Computed values

| Crystal | Symmetry | Method | Remark | Result | experiment |
|---|---|---|---|---|---|
| monoclinic Zn3SbI3 | Pm | r²SCAN | - | direction-averaged hole mass mh (harmonic mean) 0.273 m_e | - |
| tetragonal BaSO4 | I4_1/amd | r²SCAN | doubtful | direction-averaged hole mass mh (harmonic mean) 5.482 m_e | - |
| monoclinic Pb3S2I2 | C2/m | r2SCAN+SOC | - | direction-averaged hole mass mh (harmonic mean) 0.343 m_e | - |
| hexagonal CsCdSb | P6_3/mmc | TM | - | direction-averaged hole mass mh (harmonic mean) 0.060 m_e | - |
| Ba2CaCdC4O12 | Pm | r²SCAN | doubtful | direction-averaged hole mass mh (harmonic mean) 2.622 m_e | - |
| Cd2ZnSeTe2 | Imm2 | r²SCAN | - | direction-averaged hole mass mh (harmonic mean) 0.222 m_e | - |
| Cd2MgZnS2Se2 | Pm | DFT-LDA | - | direction-averaged hole mass mh (harmonic mean) 0.291 m_e | - |
| trigonal RbCsZn2As2 | P-3m1 | DFT-LDA | - | direction-averaged hole mass mh (harmonic mean) 0.077 m_e; Voigt–Reuss–Hill shear modulus 25.37 GPa; VRH-averaged elastic modulus E 62.25 GPa; elastic stiffness c11 99.48 GPa; elastic stiffness c12 30.86 GPa | - |
| monoclinic Cs4HCl2Br | P2/m | r2SCAN+D4 | doubtful | direction-averaged hole mass mh (harmonic mean) 4.742 m_e | - |
| monoclinic Bi2InO4F | C2/m | DFT-LDA | - | direction-averaged hole mass mh (harmonic mean) 1.087 m_e | - |
| Al2BN2P | Imm2 | EV93 | - | direction-averaged hole mass mh (harmonic mean) 0.470 m_e | - |
| ScInN2 | C2/m | EV93 | doubtful | direction-averaged hole mass mh (harmonic mean) 0.630 m_e | - |
| monoclinic Ba4Cd2Bi3As | Cm | HSE | - | direction-averaged hole mass mh (harmonic mean) 0.233 m_e; energy of mixing ΔE_mix (reference states: Ba2CdBi2 and Ba2CdAs2, both in space group Cmc21) 6.664 meV per atom | - |
| Sr3As2 | P-3m1 | r²SCAN | doubtful: it relaxed to a cell whose proportions differ from the given one's by over 8% | direction-averaged hole mass mh (harmonic mean) 0.497 m_e; Voigt–Reuss–Hill shear modulus 12.83 GPa; VRH-averaged elastic modulus E 33.22 GPa; elastic stiffness c11 64.97 GPa; elastic stiffness c12 30.50 GPa; elastic stiffness c13 29.42 GPa | - |
| orthorhombic Pb3ZnS4 | Amm2 | r²SCAN | - | direction-averaged hole mass mh (harmonic mean) 0.293 m_e | - |
| monoclinic Mg2Zn3O5 | Cm | BEEF-vdW | doubtful | direction-averaged hole mass mh (harmonic mean) 0.785 m_e | - |
| tetragonal LiAlSnS4 | I-4 | GGA-PBEsol | doubtful | direction-averaged hole mass mh (harmonic mean) 1.599 m_e | - |
| CdAlNO | Pmc21 | MVS | - | direction-averaged hole mass mh (harmonic mean) 1.079 m_e | - |
| β-CuAlO2 | - | r²SCAN | doubtful | direction-averaged hole mass mh (harmonic mean) 5.984 m_e | CuAlO2 (delafossite 3R, R-3m): hole mass = 0.6 m_e (single crystal, in the basal plane, 300 K, ARPES) |
| trigonal CsKHfF6 | P312 | r²SCAN | doubtful | direction-averaged hole mass mh (harmonic mean) 3.424 m_e | - |
| orthorhombic CdMnTe2 | Pmm2 | HISS | not the ground state | direction-averaged hole mass mh (harmonic mean) 0.257 m_e; maximum spin magnetic moment on a single atom 4.732 μ_B | - |
| rhombohedral Pb4SSe3 | R3m | r²SCAN | - | direction-averaged hole mass mh (harmonic mean) 0.598 m_e | - |
| monoclinic Cs2Rb2Au2HCl | P2/m | r²SCAN | doubtful | direction-averaged hole mass mh (harmonic mean) 0.880 m_e | - |
| orthorhombic Mg2CdZnSe3S | Amm2 | r²SCAN | - | direction-averaged hole mass mh (harmonic mean) 0.440 m_e; Γ-point frequency of the computational cell's topmost phonon branch 344.2 cm-1; energy of mixing ΔE_mix (reference states: Mg2CdZnSe4 and Mg2CdZnS4, both in space group Amm2) -4.358 meV per atom | - |